DFT results

Within PBE+D3(BJ), Sn3S5Se (space group No. 156) (ε_[11-20] = -1%, uniaxial) is found to have an average lateral strain of 0.287 %.
Within MACE-MPA-0 (machine-learned potential), PtNi3Al4 (space group No. 123) (under biaxial strain of +0.8% in the (001) plane) is found to have a volume of 12.7 Å3/atom.
ZnCd2F2Br4 (space group Pmmm) was studied in LDA, where its mh* (harmonic average over directions) equals 1.011 mₑ and its relative energy vs. I4/mmm ordering equals -16.62 meV/atom.
Within MACE-MPA-0 (machine-learned potential), Co3PtSi4 (space group R3) is found to have a C44 of 74.35 GPa, a νH of 0.345, a polycrystalline longitudinal sound velocity of 6.236 km s⁻¹, a vt (polycrystal) of 3.031 km s⁻¹ and a θD from the mean sound velocity of 446.6 K.
An atomically thin sheet of ordered SnS0.5Se0.5 was studied in PET-OMat-S (machine-learned potential), where its lowest zone-center optical phonon frequency (negative if imaginary) equals -73.98 cm^-1.
Within LDA, an atomically thin sheet of MnFeSSe (uniaxial strain εyy = +2.4%, y in-plane and ⊥ shortest lattice vector) (remark: doubtful) is found to have a work function φ of 4.72 eV.
Within GFN1-xTB (tight binding), alpha-Ti (space group P63/mmc) (+1.5% biaxial strain in the (0001) plane) (remark: without LO-TO splitting) is found to have a highest-frequency Γ mode without LO–TO splitting of 305 cm^-1.
carobbiite (KF) (ε_[001] = +1%, uniaxial) was studied in GGA-PBEsol, where its volume equals 18.8 Å3/atom. Experiment gives unstrained KF (Fm-3m) a volume of 19.11 Å³/atom (diffraction).
Within GGA-PBE, SrCaZrTiO6 (space group No. 85) (ε_[110] = -1.2%, uniaxial) is found to have a volume of 12.7 Å3/atom.
Within LDA (VWN), NbVMn (space group No. 74) is found to have a total magnetic moment per atom of 0.00 μ_B/atom.
Within GGA-PBE, Hf2ZrCN2 (space group No. 5) (under biaxial strain of +1.2% in the (001) plane) is found to have a unit cell dimension a of 5.688 Å, a lattice parameter b of 9.874 Å, a c-axis lattice parameter of 5.592 Å, a mass density of 10.96 g/cm³, a ⟨dNN⟩ of 2.286 Å and a shortest Hf nearest-neighbour distance of 2.276 Å.
Within HSE, Ta2SSe3 (space group P3m1) is found to have a calculated band gap Eg of 0.00 eV.
ordered Hf0.5Ti0.5O2 (space group No. 125) (under biaxial strain of -2.4% in the (001) plane) was studied in GGA-PBEsol, where its volume equals 9.9 Å3/atom.
NiSi (space group No. 59) (ε_[010] = +3.6%, uniaxial) was studied in PW91, where its calculated band gap Eg equals 0.00 eV. In experiments on unstrained NiSi (Pnma), the band gap is 0 eV (a metal, no gap).
ordered Hf1.5Zr0.5N (space group No. 71) was studied in GGA-PBE, where its mass density equals 11.52 g/cm³, its ⟨dNN⟩ equals 2.243 Å, its unit cell dimension a equals 6.547 Å, its lattice parameter b equals 7.568 Å and its c-axis lattice parameter equals 7.621 Å.
Within PBE+U, Ba3Cr2TeO9 (space group No. 186) is found to have a unit cell dimension a of 5.809 Å and a c-axis lattice parameter of 14.37 Å.
Within GGA-PBE, Ti3NiSi4 (space group No. 6) (uniaxially strained by +1.5% along [001], zero transverse strain) is found to have a ⟨dNN⟩ of 2.442 Å, a shortest Ti nearest-neighbour distance of 2.499 Å and a longest Ti bond length in the first coordination shell of 3.302 Å.
Within GGA-PBE, Sn2HfGeN4 (space group No. 8) is found to have a unit cell dimension a of 9.531 Å, a lattice parameter b of 5.898 Å, a c-axis lattice parameter of 5.336 Å, a mass density of 7.148 g/cm³, a ⟨dNN⟩ of 1.998 Å and a cell angle beta (conventional cell) of 122.5 degrees.
Within GW (G0W0 from PBE), Mo2SeTe3 (space group P3m1) (-3% uniaxial strain along [0001]) (remark: doubtful) is found to have a calculated minimum direct band gap of 1.087 eV.
Within rev-vdW-DF2, PbZnSe2 (space group No. 187) is found to have a unit cell dimension a of 4.057 Å, a c-axis lattice parameter of 17.47 Å, a mass density of 5.743 g/cm³, a ⟨dNN⟩ of 2.596 Å, a shortest Pb nearest-neighbour distance of 2.823 Å and a longest Pb bond length in the first coordination shell of 2.823 Å.
MgCd2SnO4 (space group No. 38) (ε_[010] = -1%, uniaxial) was studied in PBE+D3(BJ), where its mh* (harmonic average over directions) equals 0.618 mₑ, its strain energy per atom equals 0.562 meV/atom and its uniaxial tensile stress (negative in compression) equals -0.610 GPa.
Within GGA-PBE, ScInO3 (space group No. 155) (under biaxial strain of +1% in the (0001) plane) is found to have an electron effective mass of 0.33 mₑ.
Sc5B2N7 (space group No. 160) was studied in PET-OMat-S (machine-learned potential), where its lowest zone-center optical phonon frequency (negative if imaginary) equals -306.9 cm^-1.
BaFeCoAs2 (space group No. 119) (under biaxial strain of +2% in the (001) plane) was studied in GGA-PBE, where its volume equals 20.2 Å3/atom.
NbPtTe4 (space group No. 10) was studied in PBE+D3(BJ), where its DOS within ~0.2 eV of EF equals 0.647 states/eV per atom.
Within PET-OMat-S (machine-learned potential), MnCuB8 (space group No. 12) (6 GPa) is found to have a volume of 7.6 Å3/atom.
Within MACE-MPA-0 (machine-learned potential), TaSbSe5 (space group No. 63) is found to have a lowest zone-center optical phonon frequency (negative if imaginary) of -66.15 cm^-1.
Within r²SCAN, Ca3SiO (space group No. 221) is found to have a calculated band gap Eg of 0.19 eV. In experiments on Ca3SiO (Pnma), the band gap is 0.87 eV (powder, diffuse reflectance).
Y3TiO6 (space group P-62m) was studied in HSE, where its total magnetic moment per atom equals 0.10 μ_B/atom.
Within r2SCAN+D3(BJ), SrPbH4 (space group No. 129) is found to have a mass density of 5.675 g/cm³, a ⟨dNN⟩ of 2.209 Å, a unit cell dimension a of 4.217 Å, a c-axis lattice parameter of 9.837 Å and an average first-shell bond length around the H site of 2.586 Å.
ZrSiO4 (space group F-43m) was studied in GGA-PBEsol, where its shear modulus (VRH average) equals 19.99 GPa, its Young's modulus (Voigt–Reuss–Hill average) equals 56.46 GPa, its C11 equals 125.3 GPa, its C12 equals 98.57 GPa and its C44 equals 26.20 GPa. In experiments on ZrSiO4 (zircon, I41/amd), the shear modulus is 108.92 GPa (single crystal, 298 K, Hill average from single-crystal elastic constants, ultrasonic pulse) and the Young's modulus is 195 GPa (298 K).
MgCd2S3 (space group No. 156) was studied in LDA, where its E_form equals -0.97 eV/atom.